First-principles data

Q: What does hybrid DFT (HSE06) give for a (1 0 0)-oriented surface of tetragonal Sr$_{2}$Sb$_{2}$Te (I4/mmm, No. 139) (film thickness 4.3 Å) (remark: doubtful: it includes the strain energy of another functional's geometry)?
A: The specific surface energy is 0.3 J/m2.

Task: estimate the DFT-LDA result for a neutral P vacancy (site 2 of 2) in beta-KP2SbSe6 (P21) (40-atom cell, from the pure elements) (remark: doubtful: it includes the strain energy of another functional's geometry).
Answer: defect formation enthalpy ΔH$_{f}$ 1.8 eV

Task: estimate the DFT (PBEsol) result for Ta incorporated on the Hg sublattice (Ta$_\text{Hg}$) in stannite-type Cu$_{2}$HgSiTe$_{4}$ (site fraction 1/5).
Answer: theoretical E$_{LUMO}$ − E$_{HOMO}$ 0.000 eV

Q: What does r2SCAN+D3(BJ) give for a neutral W-site vacancy (V$_\text{W}$) in monoclinic TaWO$_{4}$ (Cm, No. 8) (simulation box of 36 atoms)?
A: The mean outward displacement of first-shell atoms from the defect site is 0.286 Å and the greatest distance moved by any host atom is 0.369 Å.

Task: estimate the DFT (r2SCAN) result for the (100) surface of YAu2Al2 (I4/mmm) (8.2 Å film).
Answer: average nearest-neighbor distance ⟨d$_{NN}$⟩ 2.634 Å, separation of the film's two opposite outermost atomic planes 6.297 Å and closest atom–atom distance 2.513 Å

Task: estimate the DFT (r2SCAN) result for monoclinic CsCaMnCl$_{6}$ (C2, No. 5).
Answer: theoretical widest DOS gap near the Fermi level E$_{F}$ 1.632 eV and theoretical E$_{LUMO}$ − E$_{HOMO}$ 0.833 eV

Q: What does hybrid DFT (HSE06) give for triclinic Al$_{5}$B$_{20}$C$_{2}$N$_{23}$ (P1, No. 1) (near configuration)?
A: The theoretical widest DOS gap near the Fermi level E$_{F}$ is 4.273 eV and the theoretical E$_{LUMO}$ − E$_{HOMO}$ is 4.273 eV.

Q: What does DFT (r2SCAN) give for Cs2TaBr3ClI2 (Fmm2)?
A: The G$_{VRH}$ is 5.96 GPa, the Young's modulus (Voigt–Reuss–Hill average) is 15.08 GPa, the excess enthalpy over a mechanical mixture of I4/mmm Cs$_{2}$TaCl$_{4}$I$_{2}$ and I4/mmm Cs$_{2}$TaBr$_{4}$I$_{2}$ is 0.333 meV per atom, the Poisson's ratio ν$_{H}$ in the Hill approximation is 0.265, the isotropic aggregate V$_{P}$ is 1.989 km s⁻¹ and the shear sound speed (polycrystalline) is 1.124 km s⁻¹.

Task: estimate the r2SCAN+rVV10 result for Mn incorporated on the Hf sublattice (Mn$_\text{Hf}$) in 1T-hafnium diselenide (P$\bar{3}$m1, No. 164) (site fraction 1/9).
Answer: theoretical widest DOS gap near the Fermi level E$_{F}$ 0.227 eV and theoretical E$_{LUMO}$ − E$_{HOMO}$ 0.227 eV
Experimentally, undoped HfSe2 (1T octahedral layered, P-3m1) has a band gap of 1.13 eV.

Q: What does PET-OMat-S (machine-learned potential) give for Co incorporated on the Rh sublattice (Co$_\text{Rh}$) in hexagonal Sr$_{3}$RhN$_{3}$ (P6$_{3}$/m, No. 176) (site fraction 1/4)?
A: The ΔE$_{sub}$ is -0.3 eV.

Q: What does GAM give for tetragonal NdCoSi$_{3}$ (I4mm, No. 107)?
A: The DOS near E$_{F}$ (about ±0.4 eV) is 1.603 states/eV per atom, the spin polarization around the Fermi energy is 80.29 % and the highest spin magnetic moment among all atomic sites is 3.302 μ_B.

Task: estimate the WC result for a (110)-oriented film of ZrAu$_{2}$ (≈10 Å thick, Au → Pd substitution at the outermost Au sites).
Answer: work function 4.2 eV

Q: What does hybrid DFT (HSE06) give for a sheet of TaGaOCl4 (C2) (1 layer)?
A: The theoretical minimum vertical band gap is 3.191 eV and the m$_{h}$* (harmonic average over directions) is 0.679 mₑ.

Task: estimate the DFT (r2SCAN) result for the (110) surface of MgRuCoSi (F-43m) (8.2 Å film).
Answer: theoretical band gap 0.0 eV

Task: estimate the hybrid DFT (HSE06) result for a (100)-oriented film of MnGe$_{4}$Se$_{5}$ (≈9 Å thick, Ge → Sn substitution at the outermost Ge sites).
Answer: highest spin magnetic moment among all atomic sites 4.477 μ_B

Task: estimate the PET-OMat-S (machine-learned potential) result for cubic Rb$_{2}$AgRhCl$_{6}$ (Fm$\bar{3}$m, No. 225).
Answer: formation energy from the elements -1.3 eV/atom

Q: What does DFT (PBEsol) give for the (010) surface of Ta2Ni2GeSi (Pmc21) (7.1 Å film)?
A: The work function is 4.3 eV.

Q: What does DFT (PBEsol) give for a (0 1 0)-oriented surface of monoclinic La$_{2}$NSeF (C2/m, No. 12) (film thickness 8.1 Å)?
A: The VBM depth below vacuum is 3.9 eV.

Task: estimate the DFT (PBEsol) result for a (1 0 0)-oriented surface of orthorhombic HfTiNi$_{2}$Si$_{2}$ (Pmn2$_{1}$, No. 31) (film thickness 7.4 Å).
Answer: theoretical band gap 0.0 eV

Q: What does r2SCAN+rVV10 give for Sb incorporated on the As sublattice (Sb$_\text{As}$) (next to 2 Si) in monoclinic Ba$_{3}$Si$_{2}$As$_{4}$ (C2/c, No. 15) (site fraction 1/16)?
A: The theoretical widest DOS gap near the Fermi level E$_{F}$ is 1.016 eV and the theoretical E$_{LUMO}$ − E$_{HOMO}$ is 1.016 eV.

Task: estimate the DFT (PBEsol) result for cubic K$_{2}$TaRuO$_{6}$ (Fm$\bar{3}$m, No. 225) (remark: not the ground state).
Answer: DOS near E$_{F}$ (about ±0.4 eV) 0.411 states/eV per atom, spin polarization around the Fermi energy 14.52 % and highest spin magnetic moment among all atomic sites 0.819 μ_B

Task: estimate the optB86b-vdW result for the (100) surface of AgGaO2 (Pna21) (13.6 Å film) (remark: doubtful: it includes the strain energy of another functional's geometry).
Answer: specific surface energy 1.0 J/m2

Q: What does r2SCAN+rVV10 give for tetragonal Hf$_{5}$Co$_{4}$Pd (P4/mmm, No. 123)?
A: The theoretical band gap is 0.0 eV.

Task: estimate the DFT (r2SCAN) result for Ge incorporated on the Cd sublattice (Ge$_\text{Cd}$) in rocksalt cadmium oxide (site fraction 1/16).
Answer: DOS near E$_{F}$ (about ±0.4 eV) 0.061 states/eV per atom